formula; space group; system; expt.; functional; remark; result
SiGe; P63/mmc; -; -; PET-OMAD-S (machine-learned potential); -; "shear modulus (VRH average) 27.41 GPa; Young's modulus (Voigt–Reuss–Hill average) 73.94 GPa; energy relative to zinc blende 262.5 meV atom⁻¹"
trigonal InGa2SbAs2; P3m1, #156; -; -; PET-OMAD-S (machine-learned potential); -; "shear modulus (VRH average) 24.78 GPa; Young's modulus (Voigt–Reuss–Hill average) 63.92 GPa; elastic modulus C11 79.76 GPa; elastic modulus C12 33.45 GPa; elastic modulus C13 31.04 GPa; elastic modulus C33 109.0 GPa"
rock-salt PbTe; -; -; shear modulus = 21.1 GPa (300 K, ultrasonic pulse-echo), Young's modulus = 58 GPa, C11 = 108 GPa (303.2 K, measured by Houston et al.), C12 = 7.64 GPa (altaite, 298 K), C44 = 13.43 GPa (altaite, 298 K), Poisson's ratio = 0.27 (cubic, polycrystal, 293 K, isotropic average from single-crystal data); DFT (PBEsol); -; "shear modulus (VRH average) 27.67 GPa; Young's modulus (Voigt–Reuss–Hill average) 68.94 GPa; elastic modulus C11 127.5 GPa; elastic modulus C12 4.07 GPa; elastic modulus C44 15.07 GPa; VRH Poisson's ratio 0.246"
trigonal CuNiCo; P3m1, #156; -; -; EAM (force field); -; "shear modulus (VRH average) 70.29 GPa; Young's modulus (Voigt–Reuss–Hill average) 183.1 GPa; elastic modulus C11 275.8 GPa; elastic modulus C12 108.6 GPa; elastic modulus C13 82.72 GPa; elastic modulus C33 291.0 GPa"
monoclinic Bi2Sb2Se3Te3; Cm, #8; -; -; PET-MAD-S 1.6+D3(BJ) (machine-learned potential); -; "shear modulus (VRH average) 17.90 GPa; Young's modulus (Voigt–Reuss–Hill average) 45.47 GPa"
monoclinic Zn2Mg3Se5; C2/m, #12; -; -; MACE-MPA-0 (machine-learned potential); -; "shear modulus (VRH average) 38.17 GPa; Young's modulus (Voigt–Reuss–Hill average) 95.79 GPa"
SMoO6; P4/mmm; -; -; MACE-MPA-0 (machine-learned potential); -; "shear modulus (VRH average) 124.3 GPa; Young's modulus (Voigt–Reuss–Hill average) 304.9 GPa; elastic modulus C11 363.4 GPa; elastic modulus C12 172.8 GPa; elastic modulus C13 26.02 GPa; elastic modulus C33 493.6 GPa"
hexagonal Mo2VN3; P63/mmc, #194; -; -; SevenNet-0 (machine-learned potential); -; "shear modulus (VRH average) 142.2 GPa; Young's modulus (Voigt–Reuss–Hill average) 376.3 GPa; total energy with respect to the P-6m2-ordered phase -15.00 meV atom⁻¹"
cubic ZnO; Fm-3m, #225; lattice fixed to that of NiO; "unstrained ZnO (P63mc): Young's modulus = 124 GPa (298 K); unstrained ZnO (wurtzite, P63mc): shear modulus = 45 GPa, Poisson's ratio = 0.357 (single crystal, 293 K, Hill average from single-crystal constants, ultrasonic pulse)"; rigid-ion Morse (force field); -; "shear modulus (VRH average) 107.3 GPa; Young's modulus (Voigt–Reuss–Hill average) 267.3 GPa; elastic modulus C11 293.6 GPa; elastic modulus C12 116.2 GPa; elastic modulus C44 121.8 GPa; VRH Poisson's ratio 0.246"
trigonal NiPdCo; P3m1, #156; -; -; MACE-MPA-0 (machine-learned potential); -; "shear modulus (VRH average) 87.51 GPa; Young's modulus (Voigt–Reuss–Hill average) 227.3 GPa; elastic modulus C11 319.7 GPa; elastic modulus C12 139.2 GPa; elastic modulus C13 105.8 GPa; elastic modulus C33 351.6 GPa"
rhombohedral AlGaB2N4; R3m, #160; -; -; PET-OMAD-S (machine-learned potential); -; "shear modulus (VRH average) 134.6 GPa; Young's modulus (Voigt–Reuss–Hill average) 342.1 GPa; elastic modulus C11 417.0 GPa; elastic modulus C12 185.7 GPa; elastic modulus C13 98.32 GPa; elastic modulus C33 657.3 GPa"
monoclinic CuNa2Ge2O6; P21/c, #14; -; -; SevenNet-0 (machine-learned potential); -; "shear modulus (VRH average) 17.34 GPa; Young's modulus (Voigt–Reuss–Hill average) 44.85 GPa; VRH Poisson's ratio 0.293; polycrystalline longitudinal sound velocity 4.078 km s⁻¹; transverse sound velocity v_t of the polycrystalline aggregate 2.206 km s⁻¹; θ_D^el 298.1 K"
galena (PbS); Fm-3m, #225; -; shear modulus = 33 GPa (cubic, 293 K, polycrystal average from single-crystal data), Young's modulus = 84 GPa (cubic, polycrystal, 293 K, isotropic average from single-crystal data), C11 = 127 GPa (galena, single crystal, 298 K), C12 = 29.8 GPa (galena, single crystal, 298 K), C44 = 23 GPa (300 K); r2SCAN meta-GGA; -; "shear modulus (VRH average) 33.53 GPa; Young's modulus (Voigt–Reuss–Hill average) 84.93 GPa; elastic modulus C11 146.3 GPa; elastic modulus C12 17.73 GPa; elastic modulus C44 21.01 GPa"
tetragonal AuPd6Cd; P4/mmm, #123; -; -; SevenNet-0 (machine-learned potential); -; "shear modulus (VRH average) 28.94 GPa; Young's modulus (Voigt–Reuss–Hill average) 81.35 GPa; elastic modulus C11 159.8 GPa; elastic modulus C12 135.2 GPa; elastic modulus C13 134.2 GPa; elastic modulus C33 165.0 GPa"
perovskite MgKF3; Pm-3m, #221; -; shear modulus = 48.86 GPa (perovskite, single crystal, 298 K, Hill average of single-crystal constants, ultrasonic pulse), C11 = 138.5 GPa (298 K, ultrasonic pulse superposition), C12 = 43.6 GPa, C44 = 50 GPa (298 K, ultrasonic pulse superposition); WC; -; "shear modulus (VRH average) 46.01 GPa; Young's modulus (Voigt–Reuss–Hill average) 113.4 GPa; elastic modulus C11 134.4 GPa; elastic modulus C12 38.72 GPa; elastic modulus C44 44.82 GPa"
monoclinic CuCo2Ru; C2/m, #12; -; -; SevenNet-0 (machine-learned potential); not the ground state; "shear modulus (VRH average) 34.66 GPa; Young's modulus (Voigt–Reuss–Hill average) 97.70 GPa; VRH Poisson's ratio 0.409; polycrystalline longitudinal sound velocity 4.812 km s⁻¹; transverse sound velocity v_t of the polycrystalline aggregate 1.885 km s⁻¹; θ_D^el 277.7 K"
trigonal CrW7N8; P3m1, #156; -; -; SevenNet-l3i5 (machine-learned potential); -; "shear modulus (VRH average) 125.3 GPa; Young's modulus (Voigt–Reuss–Hill average) 314.5 GPa; elastic modulus C11 344.7 GPa; elastic modulus C12 115.4 GPa; elastic modulus C13 116.7 GPa; elastic modulus C33 595.5 GPa"
monoclinic Ni2PtZrSi4; Pm, #6; -; -; SevenNet-l3i5 (machine-learned potential); doubtful: it relaxed to a cell whose proportions differ from the given one's by over 8%; "shear modulus (VRH average) 35.37 GPa; Young's modulus (Voigt–Reuss–Hill average) 98.33 GPa"
trigonal Mg3Sb2; P-3m1, #164; -; shear modulus = 15.7 GPa (resonant ultrasound spectroscopy), Young's modulus = 41 GPa (approximate value); DFT (PBEsol); -; "shear modulus (VRH average) 19.33 GPa; Young's modulus (Voigt–Reuss–Hill average) 50.67 GPa; elastic modulus C11 76.46 GPa; elastic modulus C12 40.77 GPa; elastic modulus C13 23.20 GPa; elastic modulus C33 76.27 GPa"
cubic Ag3IrN; Pm-3m, #221; -; -; SevenNet-0 (machine-learned potential); -; "shear modulus (VRH average) 23.46 GPa; Young's modulus (Voigt–Reuss–Hill average) 66.52 GPa; elastic modulus C11 194.1 GPa; elastic modulus C12 105.4 GPa; elastic modulus C44 14.87 GPa; VRH Poisson's ratio 0.418"
monoclinic Cd4SSeTe2; Pm, #6; -; -; PET-OMAD-S (machine-learned potential); -; "shear modulus (VRH average) 14.10 GPa; Young's modulus (Voigt–Reuss–Hill average) 38.40 GPa; VRH Poisson's ratio 0.361; polycrystalline longitudinal sound velocity 3.402 km s⁻¹; transverse sound velocity v_t of the polycrystalline aggregate 1.585 km s⁻¹; θ_D^el 170.7 K"
monoclinic Zn5MgO6; Cm, #8; -; -; MACE-MPA-0 (machine-learned potential); -; "shear modulus (VRH average) 40.92 GPa; Young's modulus (Voigt–Reuss–Hill average) 111.0 GPa; VRH Poisson's ratio 0.357; polycrystalline longitudinal sound velocity 6.061 km s⁻¹; transverse sound velocity v_t of the polycrystalline aggregate 2.860 km s⁻¹; θ_D^el 414.3 K"
monoclinic Ti2NbHfO8; C2/m, #12; -; -; MACE-MPA-0 (machine-learned potential); -; "shear modulus (VRH average) 81.81 GPa; Young's modulus (Voigt–Reuss–Hill average) 213.8 GPa; VRH Poisson's ratio 0.307; polycrystalline longitudinal sound velocity 7.076 km s⁻¹; transverse sound velocity v_t of the polycrystalline aggregate 3.735 km s⁻¹; θ_D^el 547.9 K"
PdNi3GeSi3; Pm; -; -; PET-OMat-S (machine-learned potential); -; "shear modulus (VRH average) 54.32 GPa; Young's modulus (Voigt–Reuss–Hill average) 145.3 GPa; VRH Poisson's ratio 0.338; polycrystalline longitudinal sound velocity 5.676 km s⁻¹; transverse sound velocity v_t of the polycrystalline aggregate 2.811 km s⁻¹; θ_D^el 396.8 K"